First-principles data

PBE+SOC predicts that TiW3 [Ama2, orthorhombic] has a volume per atom of 16.2 A^3/atom. SevenNet-0 (machine-learned potential) predicts that BaSr2Nb3O9 [P4/mmm, tetragonal] has a volume per atom of 13.9 A^3/atom. DFT-LDA gives CrCS [Pmn21] (+0.8% biaxial strain in the (001) plane) a volume per atom of 10.7 A^3/atom. r2SCAN+SOC predicts that AgBiO2 [R-3m, rhombohedral] has a volume per atom of 15.4 A^3/atom. r²SCAN predicts that Na2H8AsPO10 [Pm, monoclinic] (under 3 GPa pressure) has a volume per atom of 9.1 A^3/atom. DFT-LDA predicts that Zr6NiTe2 [P-62m, hexagonal] (-1.6% equibiaxial strain in (10-10)) has a volume per atom of 19.8 A^3/atom. PBE+U predicts that Ca2MnB2O6 [P2_1/c, monoclinic] has a volume per atom of 12.2 A^3/atom. PET-OMat-S (machine-learned potential) gives MgAl2ZrO6 [R32, rhombohedral] (under 4.5 GPa pressure) a volume per atom of 9.5 A^3/atom. GGA-PBEsol predicts that LiAu2 [P-3m1, trigonal] (+2.4% equibiaxial strain in (0001)) has a volume per atom of 16.2 A^3/atom. SevenNet-l3i5 (machine-learned potential) gives CaMg4Nd [R3m, rhombohedral] a volume per atom of 27.8 A^3/atom. Measurements on unstrained Rb4Au7Sn2 (R-3m) find a volume of 29.88 Å³/atom (diffraction). PET-OMat-S (machine-learned potential) predicts that Rb4Au7Sn2 [R-3m, rhombohedral] (under uniaxial strain of +0.75% in the [0001] direction) has a volume per atom of 31.9 A^3/atom. r²SCAN gives LiBiHfZrO6 [F-43m, cubic] (under 9 GPa pressure) a volume per atom of 13.0 A^3/atom. PET-OMAD-S (machine-learned potential) predicts that ordered Sn0.125Si0.875 [R3m, rhombohedral] (+1% equibiaxial strain in (0001)) has a volume per atom of 21.9 A^3/atom. SevenNet-0 (machine-learned potential) predicts that LiMn3Fe2O8 [R3m, rhombohedral] (under 3 GPa pressure) has a volume per atom of 10.7 A^3/atom. PBE+D3(BJ) predicts that SnCdO2 [P4mm, tetragonal] has a volume per atom of 16.8 A^3/atom. CHGNet 0.3.0 (machine-learned potential) predicts that ordered Sc0.75Al0.25N [Cmmm, orthorhombic] (under uniaxial strain of -1% in the [001] direction) has a volume per atom of 10.7 A^3/atom. MACE-MPA-0 (machine-learned potential) gives NaTi2CAs [P4mm, tetragonal] a volume per atom of 19.9 A^3/atom. PET-OMat-S+D3(BJ) (machine-learned potential) gives TeSe [P3_221, trigonal] (+1.6% equibiaxial strain in (0001)) a volume per atom of 28.7 A^3/atom. PW91 gives KTiO3 [P4mm, tetragonal] a volume per atom of 15.5 A^3/atom. DFT-LDA gives tin carbide [R-3m, rhombohedral] a volume per atom of 16.3 A^3/atom. GGA-PBEsol gives In2GaAlO6 [P-6m2, hexagonal] (-0.75% equibiaxial strain in (0001)) a volume per atom of 11.1 A^3/atom. BLYP gives TiNi2Al [Fm-3m] a volume per atom of 13.2 A^3/atom. AM05 predicts that Sr2HfSnO6 [I4/m, tetragonal] has a volume per atom of 13.5 A^3/atom. Experimentally, unstrained Na2MnCl4 (Pbam) has a volume of 22.66 Å³/atom (diffraction). SevenNet-l3i5 (machine-learned potential) predicts that Na2MnCl4 [Pbam] (+3% uniaxial strain along [001]) has a volume per atom of 23.4 A^3/atom.